Computed values

Compound & Symmetry & Case & measured & Functional & Remark & Result \\
\hline
tetragonal Ge2 Pb1 Si1 & P-4m2 & - & - & revPBE & - & formation energy from the elements 0.20 eV/atom \\
rhombohedral ordered In$_{0.5}$Ga$_{0.5}$S & R3m & at the lattice parameters of InGaSe$_2$ & - & PBE+D3(BJ) & without LO-TO splitting & top zone-centre optical mode 289 cm-1 \\
orthorhombic Ca2 S4 Sn1 & Ama2 & at the lattice parameters of Sr$_2$SnS$_4$ & - & HSE06@PBE & - & calculated min. direct gap 3.331 eV \\
orthorhombic N3 W2 Zr1 & Immm & - & - & WC & - & D(E) averaged from about 0.2 eV below to about 0.2 eV above E$_F$ 0.453 states/eV per atom \\
trigonal ordered Hf$_{0.5}$Zr$_{0.5}$S$_2$ & P-3m1 & - & - & DFT-PBEsol & - & calculated VBM–CBM gap 0.64 eV \\
monoclinic ordered NbAs$_{0.5}$P$_{1.5}$ & Cm & uniaxial strain ∥ [001]: -0.75% & - & DFT-PBE & - & strain energy 0.732 meV per atom; axial stress under uniaxial loading (tensile positive) -1.872 GPa \\
VO$_2$(B) & C2/m & P = 3 GPa & VO2 (C2/m): band gap = 0.6 eV (give or take 0.1, in a phase that strain holds, at an unstated temperature, by infrared spectroscopy and ellipsometry, on a twinned crystal) & DFT-PBE & - & calculated VBM–CBM gap 0.00 eV \\
HfSnTe4 & P-3m1 & - & - & PBE+D3(BJ) & - & C$_{33}$ 38.93 GPa; C$_{44}$ 8.67 GPa \\
InAl2N3 & Cm & +1.6% biaxial strain in the (100) plane & - & DFT-PBE & - & strain energy 5.674 meV per atom; average in-plane stress (σ$_{xx}$ + σ$_{yy}$)/2 (tensile > 0) 4.677 GPa \\
monoclinic ordered Zr$_{0.5}$Ti$_{0.5}$N & Cm & - & - & DFT-PBEsol & - & formation energy from the elements -1.90 eV/atom \\
rhombohedral Bi1 Na1 S2 & R-3m & - & - & DFT-PBEsol & - & lowest optical-branch frequency at the BZ center (negative for an imaginary mode) 92.05 cm-1 \\
monoclinic Ni1 Pd1 Si2 & P2$_1$/m & biaxially strained by +1.5% in the (001) plane, cell otherwise fixed & - & DFT (LDA) & - & calculated VBM–CBM gap 0.00 eV \\